C15 Laves phase TaV2, +1.6% biaxial strain in the (111) plane by GGA-PBEsol (remark: without LO-TO splitting) -> highest phonon wavenumber at q = 0 (without LO–TO splitting) 366 1/cm
ScTi2N3 in Immm by rSCAN -> average volume per atom 10.0 Å³ per atom
hafnon (HfSiO4) by WC -> theoretical minimum direct energy gap 5.654 eV
orthorhombic ZnGa2O4 in Cmcm by HSE -> calculated density 6.737 g cm⁻³, average distance from each atom to its closest neighbor 1.973 Å, lattice constant a 2.876 Å, b 9.521 Å, lattice parameter c 9.681 Å, ⟨d⟩ from the Ga site to its 6 NNs 1.997 Å; vs expt.: ZnGa2O4 (spinel, Fd-3m): density 6.17 g/cm³ (single crystal)
TiRuAl4 in Cmmm by GGA-PBEsol -> lowest Γ-point phonon frequency excluding acoustic modes (imaginary reported as negative) 63.38 1/cm
rhombohedral Y3GaAlSb5 in R3m by AM05 (remark: doubtful: it includes the strain energy of another functional's geometry) -> formation energy from the elements -0.28 eV per atom
trigonal In2AlP2Sb in P-3m1 by GGA-PBEsol -> D(E) averaged from about 0.2 eV below to about 0.2 eV above EF 0.366 states/eV per atom
monoclinic W6AlGa2C3 in Cm by r2SCAN+SOC -> D(E) averaged from about 0.4 eV below to about 0.4 eV above EF 0.565 states/eV per atom, mixing enthalpy with respect to R3m W2GaC and R3m W2AlC 2.637 meV atom⁻¹
SrSiAs2 in I-42d by PET-OMat-S (machine-learned potential) (remark: without LO-TO splitting) -> highest phonon wavenumber at q = 0 (without LO–TO splitting) 388 1/cm
orthorhombic ZrTa2C in Cmmm, +1% biaxial strain in the (001) plane by GGA-PBEsol -> average volume per atom 16.1 Å³ per atom
cubic CsCdCl3 by evGW0@r2SCAN -> theoretical minimum direct energy gap 5.080 eV; vs expt.: CsCdCl3 (P63/mmc): optical gap 4.75 eV (optical absorption)
GeSn9 in R3m by PET-OMat-S (machine-learned potential) -> lowest Γ-point phonon frequency excluding acoustic modes (imaginary reported as negative) 24.33 1/cm
AuCoP in P4/nmm by r2SCAN+rVV10 -> D(E) averaged from about 0.2 eV below to about 0.2 eV above EF 0.755 states/eV per atom
triclinic CsSiSe3 in P-1 by PET-OMat-S+D3(BJ) (machine-learned potential) -> average volume per atom 31.7 Å³ per atom
tetragonal B4CO4 in I-4 by HLE17 -> theoretical minimum direct energy gap 7.037 eV
orthorhombic TiAl5Mo3Ni3 in Cmm2 by MACE-MPA-0 (machine-learned potential) (remark: doubtful: the cell and its end members may not have kept one structure) -> mixing enthalpy with respect to P4/mmm Ti2MoNi and P4/mmm Al2MoNi -15.64 meV atom⁻¹
tetragonal SrAcGaO4 in I4mm by r2SCAN+D4 -> theoretical minimum direct energy gap 4.106 eV
monoclinic Si6GeCSn4 in C2, -1.2% biaxial strain in the (001) plane by r²SCAN (remark: without LO-TO splitting) -> highest phonon wavenumber at q = 0 (without LO–TO splitting) 580 1/cm
monoclinic Sc2O3 in C2/m by GGA-PBEsol -> lowest Γ-point phonon frequency excluding acoustic modes (imaginary reported as negative) 100.0 1/cm, one-third of the trace of the high-frequency dielectric tensor 4.674, long-wavelength refractive index n∞ averaged over polarisation directions 2.162; vs expt.: Sc2O3 (Ia-3): electronic permittivity 4 (square of refractive index), refractive index 1.994 (at 589 nm)
rhombohedral Pb5STe4 in R3m by vdW-DF-cx -> theoretical minimum direct energy gap 0.829 eV
Ag2HgSnS3Te in Cm by GGA-PBEsol -> lowest Γ-point phonon frequency excluding acoustic modes (imaginary reported as negative) 22.74 1/cm
orthorhombic HfNi5 in Cmmm by HISS -> average volume per atom 11.8 Å³ per atom
K2NiF4-type Ca2SiO4 in I4/mmm, +2% biaxial strain in the (100) plane by MACE-MPA-0 (machine-learned potential) -> strain energy 8.001 meV atom⁻¹, mean in-plane stress (negative in compression) 5.596 GPa
monoclinic Pb2Zn2S3Te in Pm, on the lattice of Pb2Cd2S3Te by r²SCAN (remark: without LO-TO splitting) -> highest phonon wavenumber at q = 0 (without LO–TO splitting) 278 1/cm